{"formula": "Hf2Zr2Si3Ge", "sg": "Pm", "case": "-2.4% biaxial strain in the (001) plane", "xc": "DFT (PBEsol)", "longest Zr bond length in the first coordination shell [Å]": 2.984, "strain component in the direction normal to (001) [%]": 2.338}
{"formula": "Ag2MgS4Si", "sg": "P1", "xc": "MACE-MPA-0 (machine-learned potential)", "ΔHf [eV atom⁻¹]": -0.63}
{"formula": "CdF8Ni2", "sg": "I422", "xc": "PBE+U", "magnetization M [μ_B/atom]": 0.18}
{"formula": "AsNbP3W", "sg": "Cm", "case": "+2.4% biaxial strain parallel to (001), zero out-of-plane strain", "xc": "DFT (PBE)", "DOS within ~0.2 eV of EF [states/eV per atom]": 0.453}
{"formula": "I2P2TaW", "sg": "P-6m2", "xc": "r2SCAN meta-GGA", "DOS within ~0.2 eV of EF [states/eV per atom]": 0.774}
{"formula": "IPSn2", "sg": "Pmc21", "case": "under biaxial strain of -0.75% in the (100) plane", "xc": "rev-vdW-DF2", "longest Sn bond length in the first coordination shell [Å]": 2.678, "strain component in the direction normal to (100) [%]": 0.581}
{"formula": "AlCuTi2", "sg": "P4/mmm", "xc": "DFT (PBE)", "DOS within ~0.2 eV of EF [states/eV per atom]": 1.002}
{"formula": "Ge3SSe5", "sg": "P3m1", "xc": "r2SCAN meta-GGA", "DOS within ~0.2 eV of EF [states/eV per atom]": 0.148}
{"formula": "O4SiTi", "sg": "Pmc21", "xc": "DFT (PBE)", "arithmetic mean of the Voigt and Reuss shear moduli [GPa]": 24.73, "Hill-averaged Young's modulus [GPa]": 58.06, "Voigt-Reuss-Hill Poisson ratio ν_VRH": 0.174, "polycrystalline longitudinal sound velocity [km/s]": 5.564, "transverse elastic wave velocity in the polycrystal [km/s]": 3.496, "ΘD (elastic) [K]": 428.4}
{"formula": "CsI3Pb", "sg": "Pm-3m", "xc": "DFT (PBEsol)", "theoretical density [g/cm^3]": 4.922, "⟨dNN⟩ [Å]": 3.379, "lattice constant a [Å]": 6.242, "mean distance d_avg of the 2 nearest atoms from the I site [Å]": 3.121, "expt.": "a = 6.289 Å (cubic perovskite)"}
{"formula": "Mg3S2Se5Zn4", "sg": "R3m", "xc": "AM05", "cell volume per atom [Å^3/atom]": 23.7}
{"formula": "Ca2NaO10Ta3", "sg": "P4/mmm", "xc": "r2SCAN meta-GGA", "cell volume per atom [Å^3/atom]": 14.1}
{"formula": "PbZrO3", "sg": "Amm2", "case": "+2% biaxial strain in the (001) plane", "xc": "DFT (PBE)", "lattice constant a [Å]": 4.249, "b [Å]": 6.045, "c [Å]": 5.972, "theoretical density [g/cm^3]": 7.502, "⟨dNN⟩ [Å]": 2.125, "smallest first-neighbour distance of lead [Å]": 2.368, "expt.": "PbZrO3 (Amm2): a = 4.134, b = 5.89, c = 5.897 Å (diffraction, on the paper's own axes); unstrained PbZrO3 (Pbam): density 8.3 g/cm³"}
{"formula": "MoSeTe", "sg": "P-6m2", "case": "+3.6% biaxial strain parallel to (0001), zero out-of-plane strain", "xc": "GW (G₀W₀@LDA)", "remark": "doubtful: the step to a band edge, which was taken from another method's bands, may not hold here", "theoretical band gap [eV]": 0.48}
{"formula": "orthorhombic-I O2Zr", "sg": "Pbca", "xc": "HSE06@PBE", "theoretical band gap [eV]": 5.58, "expt.": "O2Zr (phase not stated): band gap 5.8 eV (indirect)"}
{"formula": "orthorhombic Ag2O4S", "xc": "r2SCAN meta-GGA", "lowest zone-centre optic mode frequency (negative when imaginary) [cm^-1]": 29.00}
{"formula": "CuAu-ordered AlAs2Ga", "sg": "P-4m2", "case": "under biaxial strain of +1.5% in the (110) plane", "xc": "GFN1-xTB (tight binding)", "E(ε) − E(0) [meV per atom]": 2.520, "average in-plane stress (tensile positive) [GPa]": 1.149}
{"formula": "Cl6K2Mo", "sg": "Fm-3m", "xc": "DFT (PBEsol)", "DOS within ~0.2 eV of EF [states/eV per atom]": 0.551, "spin polarization near the Fermi level [%]": 100}
{"formula": "AlFeLa2O6", "sg": "P4/mmm", "xc": "rev-vdW-DF2", "DOS within ~0.2 eV of EF [states/eV per atom]": 0.258, "spin polarization near the Fermi level [%]": -59.63, "maximum spin magnetic moment on a single atom [Bohr magnetons]": 1.998}
{"formula": "ScZnInO4", "sg": "R3m", "case": "+1.5% biaxial strain in the (0001) plane", "xc": "rev-vdW-DF2", "cell volume per atom [Å^3/atom]": 13.2}
{"formula": "PbBrI", "case": "sheet", "xc": "PW91", "theoretical direct band gap [eV]": 3.112}
{"formula": "AlN", "sg": "F-43m", "case": "P = 3 GPa", "xc": "GW (G₀W₀@PBE)", "theoretical direct band gap [eV]": 5.566, "expt.": "AlN (F-43m): smallest direct gap 5.93 eV (film, spectroscopic ellipsometry)"}
{"formula": "Br2Cr", "sg": "C2/m", "case": "P = 6 GPa", "xc": "rVV10", "remark": "not the ground state", "lattice constant a [Å]": 6.639, "b [Å]": 3.598, "c [Å]": 5.718, "theoretical density [g/cm^3]": 5.160, "⟨dNN⟩ [Å]": 2.534, "smallest first-neighbour distance of bromine [Å]": 2.534, "expt.": "Br2Cr (C2/m) at ambient pressure: density 4.37 g/cm³; Br2Cr (monoclinic ribbon-chain layered, distorted CdI2-type, C2/m): a = 7.129, b = 3.642, c = 6.258 Å (single crystal, 300 K, single-crystal XRD, on the paper's own axes)"}
{"formula": "zinc-blende ZnS", "sg": "F-43m", "xc": "Stillinger-Weber (force field)", "cell volume per atom [Å^3/atom]": 19.8, "expt.": "volume 19.84 Å³/atom (diffraction)"}
{"formula": "ThFe2", "sg": "Fd-3m", "case": "no spin", "xc": "WC", "DOS within ~0.2 eV of EF [states/eV per atom]": 1.871}
{"formula": "CoCuNi2", "sg": "F-43m", "xc": "DFT (PBEsol)", "magnetization M [μ_B/atom]": 0.65}
{"formula": "FePd", "sg": "P-6m2", "xc": "SevenNet-0 (machine-learned potential)", "arithmetic mean of the Voigt and Reuss shear moduli [GPa]": 45.73, "Hill-averaged Young's modulus [GPa]": 122.2, "C11 [GPa]": 143.2, "C12 [GPa]": 82.24, "C13 [GPa]": 98.47, "C33 [GPa]": 391.1}
{"formula": "HfO8Zr3", "sg": "P-42m", "case": "under biaxial strain of -1% in the (110) plane", "xc": "GW (G₀W₀@PBEsol)", "theoretical direct band gap [eV]": 5.838}
{"formula": "CuFeIr4Se8", "sg": "F-43m", "case": "uniaxially strained by +1% along [001]", "xc": "DFT (PBE)", "remark": "not the ground state", "magnetization M [μ_B/atom]": 0.29}
{"formula": "MgCoGeO4", "sg": "Imma", "case": "-0.5% biaxial strain in the (010) plane", "xc": "rigid-ion Morse (force field)", "E(ε) − E(0) [meV per atom]": 0.478, "average in-plane stress (tensile positive) [GPa]": -1.464}
{"formula": "MgMn2O4", "sg": "Fd-3m", "xc": "DFT-LDA", "magnetization M [μ_B/atom]": 0.57, "expt.": "MgMn2O4 (phase not stated): saturation moment per atom 0.029 μB (4.2 K, approximate)"}
{"formula": "AlIn5Li6", "sg": "P3m1", "xc": "DFT (PBE)", "lattice constant a [Å]": 4.814, "c [Å]": 11.72, "theoretical density [g/cm^3]": 4.538, "⟨dNN⟩ [Å]": 2.882, "smallest first-neighbour distance of indium [Å]": 2.839, "longest In bond length in the first coordination shell [Å]": 3.483}